[DFT (r2SCAN)] intermetallic Gd3CoSn (space group Pm-3m): formation energy = -0.30 eV/atom
[GAM] AgC2N3 (space group Pnma), uniaxial strain ε = -2% along [001]: calculated direct gap Eg,dir = 3.946 eV
[r2SCAN+D3(BJ)] 2H-WSe2 (space group P63/mmc), -2% uniaxial strain along [0001] (remark: without LO-TO splitting): maximum zone-center phonon frequency (no LO-TO splitting) = 312 1/cm [experiment: unstrained WSe2 (P63/mmc): highest zone-centre phonon 310 cm⁻¹ (resonant Raman scattering)]
[LDA+SOC] intermetallic LuGa3Al2 (space group P-3m1): calculated energy gap = 0.00 eV
[DFT (LDA)] hafnium zirconium titanium selenide HfZrTiSe6 (space group P312) (remark: doubtful: it includes the strain energy of another functional's geometry): HfTi2Se6–HfZr2Se6 mixing energy (P-31m endmembers as reference) = 9.605 meV per atom
[DFT (PBEsol)] intermetallic MoNi (space group Pmma), in the unit cell of MoIr: minimum optical phonon frequency ω_min at the Γ point (imaginary modes negative) = 51.99 1/cm
[LAK] CaAgYZn (space group P4mm): mean Fermi velocity ⟨vF⟩ = 4.324 10⁵ m/s
[r2SCAN+rVV10] ordered PbS0.4Se0.4Te0.2 (space group R3m), uniaxial strain ε = -1% along [0001]: cell volume per atom = 28.7 Å^3/atom
[DFT (PBEsol)] PbCdSn2Te2Se2 (space group Pmmm): maximum zone-centre phonon frequency ω_max of the modelled cell = 136.2 1/cm
[AM05] intermetallic Rh2Co3Ni (space group C2/m), uniaxial strain ε = +2% along [001]: density of electronic states g(E) within roughly 0.2 eV on either side of the Fermi level = 1.394 states/eV per atom, spin polarization ratio near the Fermi energy = -28.32 %, maximum local spin moment = 1.828 μ_B
[vdW-DF2] Al5AsSb4 (space group R3m): me* = 0.12 m₀
[hybrid DFT (HSE06)] Co2MnSn (space group Fm-3m) (remark: doubtful): formation energy = -0.20 eV/atom [experiment: formation enthalpy -62.41 kJ/mol (powder, 298 K, high-temperature direct synthesis calorimetry)]
[PET-OMAD-S (machine-learned potential)] AlB2-type NbB2 (space group P6/mmm), -1.6% biaxial strain in the (10-10) plane: energy difference ΔE with respect to the unstrained lattice = 7.924 meV per atom, average of the two in-plane principal stresses (tension taken as positive) = -9.381 GPa
[HISS] ordered Zr0.5Ti0.5Te3 (space group Pm) (remark: doubtful: it includes the strain energy of another functional's geometry): ZrTe3–TiTe3 mixing energy (P21/m endmembers as reference) = 5.292 meV per atom
[DFT (r2SCAN)] HfCu3SeS3 (space group R3m): cell volume per atom = 21.6 Å^3/atom
[DFT (r2SCAN)] intermetallic RuCu3 (space group Pmmm): electron-phonon mass enhancement parameter λ = 0.419, average distance an electron travels between collisions at room temperature = 6.827 nm
[DFT (PBEsol)] Na2PtP2 (space group Cmcm): cell volume per atom = 20.7 Å^3/atom
[hybrid DFT (HSE06)] Sr2CuO3 (space group Immm), +1.2% biaxial strain in the (001) plane: density of electronic states g(E) within roughly 0.2 eV on either side of the Fermi level = 0.087 states/eV per atom, energy difference ΔE with respect to the unstrained lattice = 2.229 meV per atom, average of the two in-plane principal stresses (tension taken as positive) = 2.002 GPa
[DFT (r2SCAN)] LaLuSe2F2 (space group Amm2): maximum zone-centre phonon frequency ω_max of the modelled cell = 434.9 1/cm, LuSeF–LaSeF mixing energy (Cmcm endmembers as reference) = 34.37 meV per atom
[DD-r2SCANH] aluminum niobium oxide AlNbO4 (space group I-4m2): calculated direct gap Eg,dir = 3.996 eV
[PET-OMAD-S (machine-learned potential)] Al4N3P (space group Pm) (remark: without LO-TO splitting): maximum zone-center phonon frequency (no LO-TO splitting) = 718 1/cm
[hybrid DFT (HSE06)] lanthanum silver copper silicide La2AgCuSi2 (space group P-6m2): second-order elastic constant C33 = 112.7 GPa, second-order elastic constant C44 = 50.19 GPa, polycrystalline Poisson's ratio ν (Hill average) = 0.241, longitudinal sound velocity vl (polycrystalline) = 4.912 km/s, polycrystalline transverse sound velocity = 2.867 km/s, θD from the mean sound velocity = 334.7 K
[optB88-vdW] ordered SrGa0.5Al0.5 (space group R3m): formation energy = -0.37 eV/atom
[DFT (PBEsol)] CsAgH4N2 (space group Pm): hole eff. mass (directional harmonic avg.) = 2.931 m₀